DFT results

NiGa₂Se₄ in No. 111; PET-OMat-S (machine-learned potential); bulk elastic modulus 39 GPa
LiBeAs in No. 186; PET-MAD-S 1.6 (machine-learned potential); ΔH_f -0.54 eV/atom
BaMn₂Bi₂ in No. 164; WC (remark: not the ground state); DOS near E_F (about ±0.2 eV) 0.842 states/eV per atom; spin polarisation in the vicinity of the Fermi level -58.42 %; largest atomic spin magnetic moment 4.315 Bohr magnetons [observed: BaMn2Bi2 (ThCr2Si2-type, I4/mmm): ordered moment 3.83 μB (single crystal, for Mn, 4 K, single-crystal neutron diffraction)]
MnRhPtZn in No. 216; GGA-PBEsol (remark: without LO-TO splitting); highest phonon wavenumber at q = 0 (without LO–TO splitting) 231 cm⁻¹
WRh₂Al in No. 123; HSE (remark: doubtful: the average over energy may be far from the value at the Fermi level itself, and can even change the other way); DOS near E_F (about ±0.2 eV) 0.208 states/eV per atom; average band velocity magnitude at E_F 8.764 10⁵ m/s
RbKCaSnO4 in P2/m, +3% biaxial strain in the (001) plane; GGA-PBEsol; calculated E_gap 1.89 eV
TiGeO4 in I-4m2, -2% biaxial strain in the (001) plane; LDA; calculated E_g (direct) 2.676 eV
MgHg2Zn2O5 in R3m; SevenNet-l3i5 (machine-learned potential); atomic volume 14.6 A^3/atom
Ti₄InSiN₂ in No. 187; PET-OMat-S (machine-learned potential); lowest optical phonon frequency at Γ (imaginary shown as negative) 77.01 cm⁻¹
TiCu2Al in Fm-3m, -3% uniaxial strain along [110]; HISS (remark: without LO-TO splitting); highest phonon wavenumber at q = 0 (without LO–TO splitting) 326 cm⁻¹
KNaCa2Br6 in R3; PBEsol+D3(BJ); calculated E_gap 4.42 eV
Bi₂Se₃ in No. 11; HSE; calculated E_gap 1.41 eV [observed: Bi2Se3 (tetradymite, R-3m): band gap 0.27 eV (298 K)]
ZnMoN₂ in No. 194; r²SCAN; effective mass of electrons 0.53 m_0
ZrPd₂Au in No. 139; GGA-PBEsol; DOS near E_F (about ±0.2 eV) 0.327 states/eV per atom; average band velocity magnitude at E_F 5.886 10⁵ m/s; G_VRH 76.70 GPa; E_VRH 202.7 GPa; c11 255.1 GPa; c12 163.3 GPa
SrBiAsO₆ in No. 149; LDA; lowest optical phonon frequency at Γ (imaginary shown as negative) 105.0 cm⁻¹; relative permittivity ε_r (electronic contribution, averaged over directions) 4.195; n_avg (long-wavelength limit, mean over directions) 2.048; optical birefringence (extraordinary minus ordinary) -0.345
RbK5P2 in P3m1; GGA-PBEsol; ΔH_f -0.22 eV/atom
InCuSb₂ in No. 10, in the InAuSb₂ lattice; optB88-vdW; DOS near E_F (about ±0.2 eV) 0.503 states/eV per atom
CdHg₃Te₄ in No. 160, external pressure of 2 GPa; r²SCAN (remark: without LO-TO splitting); highest phonon wavenumber at q = 0 (without LO–TO splitting) 157 cm⁻¹
Ti2Au2CuZnAl2 in P-4m2, on the lattice of Sc2Au2CuZnAl2; GGA-PBEsol; calculated E_gap 0.00 eV
MnCo₂FeN in No. 123; r²SCAN; lowest optical phonon frequency at Γ (imaginary shown as negative) 92.59 cm⁻¹
Cd₂STe in No. 31, external pressure of 1 GPa; Stillinger-Weber (force field); lowest optical phonon frequency at Γ (imaginary shown as negative) 60.07 cm⁻¹
Na₂Ca₂SbBi in No. 99; HSE (remark: doubtful); directional harmonic mean hole mass ⟨1/m_h*⟩⁻¹ 1.081 m_0
Pb₂SeTe in No. 26; r²SCAN (remark: doubtful: it relaxed to a cell whose proportions differ from the given one's by over 8%); calculated E_gap 1.09 eV [observed: PbSe0.5Te0.5 (alloy, Fm-3m): band gap 0.3 eV (300 K, optical gap)]
SrZrPt2 in P4/mmm; r2SCAN+SOC; DOS near E_F (about ±0.2 eV) 0.534 states/eV per atom; average band velocity magnitude at E_F 4.902 10⁵ m/s